DFT results

CdSnS₂ (P4̄m2)
functional: r2SCAN
computed Eg: 0.85 eV

zincblende AlAs, -3.6% [110] uniaxial strain, lateral dimensions fixed
functional: GW (G0W0@PBEsol)
computed Eg: 1.68 eV
experiment: unstrained AlAs (F-43m): band gap 2.2 eV (298 K)

KYS2 (R-3m)
functional: HSE06@PBE
computed Eg: 3.37 eV
experiment: KYS2 (R-3m): band gap 4.01 eV (doped, band edge in photoluminescence excitation)

ZnSnSb2 (I-42d)
functional: HSE06+D3(BJ)
computed Eg: 0.58 eV
experiment: band gap 0.4 eV (chalcopyrite, 298 K)

TaWAl₄ (P4/mmm)
functional: r2SCAN
computed Eg: 0.00 eV

zincblende BeS (F4̄3m), +0.8% uniaxial strain parallel to [111]
functional: PBEsol
computed Eg: 2.90 eV
experiment: unstrained BeS (F-43m): band gap 5.5 eV

thortveitite-type In₂Si₂O₇
functional: LDA
computed Eg: 3.06 eV

NaCl-type BaTe, +1.5% [110] uniaxial strain, lateral dimensions fixed
functional: HSEsol
computed Eg: 2.21 eV

TiAl₂ (P3̄m1)
functional: RPBE
computed Eg: 0.00 eV

LaScO₃ (P6̄m2), pressurized to 6 GPa
functional: vdW-DF-C09
computed Eg: 1.25 eV
experiment: LaScO3 (Pnma) at ambient pressure: band gap 6.0 eV (onset of optical conductivity)

half-Heusler ScNiSb (F4̄3m), +2.4% [001] uniaxial strain, lateral dimensions fixed
functional: WC
computed Eg: 0.21 eV
experiment: unstrained ScNiSb (F-43m): band gap 0.38 eV (Arrhenius fit of resistivity)

NaTaN₂ (R3̄m)
functional: HSE06@PBE
computed Eg: 2.34 eV

YTlTe₂ (R3̄m)
functional: GLLB-SC
computed Eg: 1.08 eV

BaAg₂S₂ (P3̄m1)
functional: LDA
computed Eg: 0.75 eV

wurtzite GaN (P63mc)
functional: HSE06@PBE
computed Eg: 3.20 eV
experiment: band gap 3.4 eV (wurtzite, at Γ)

VNb₂CN₂ (P6̄m2)
functional: r2SCAN
computed Eg: 0.00 eV

CaCN₂ (R3̄m), pressurized to 5 GPa
functional: r2SCAN
computed Eg: 4.19 eV

KBrF₄ (I4/mcm)
functional: HSE06@PBE
computed Eg: 5.01 eV

ordered BeSe₀.₂₅S₀.₇₅ (P4̄3m)
functional: GW (G0W0@PBE)
computed Eg: 3.88 eV

rock-salt SrTe (Fm-3m), +2.4% biaxial strain in the (111) plane
functional: GLLB-SC
computed Eg: 3.20 eV
experiment: unstrained SrTe (Fm-3m): smallest direct gap 3.6 eV (optical spectroscopy)

BeSnS₂ (P3m1)
functional: HSE06
computed Eg: 1.15 eV

GaAl₂P₂As (P3m1), biaxially strained by +3% in the (0001) plane, cell otherwise fixed
functional: PBE0
computed Eg: 2.57 eV

K₄ZnAs₂ (R3̄m)
functional: HSE06@PBE
computed Eg: 1.39 eV

wurtzite AlN
functional: mBJ
computed Eg: 5.34 eV
experiment: band gap 6.0 eV (wurtzite, 300 K)

MoP (P6̄m2), pressurized to 8 GPa
functional: r2SCAN
computed Eg: 0.00 eV
experiment: MoP (P-6m2) at ambient pressure: band gap 0 eV (a metal, no gap)

D019 MoRh₃
functional: PBEsol
computed Eg: 0.00 eV

GaBP2 (P3m1)
functional: GW (G0W0@PBE)
computed Eg: 1.02 eV

B3N2As (I-4m2), -1% uniaxial strain along [100]
functional: HSE06
computed Eg: 1.39 eV

SnOS (P2₁3)
functional: mBJ
computed Eg: 0.85 eV

LiH (Fm3̄m), pressurized to 5 GPa
functional: GW (G0W0@LDA)
computed Eg: 4.50 eV

Al₃PAs₂ (P3m1)
functional: GW (G0W0@LDA)
computed Eg: 1.79 eV

half-Heusler HfNiSi
functional: PBEsol
computed Eg: 0.71 eV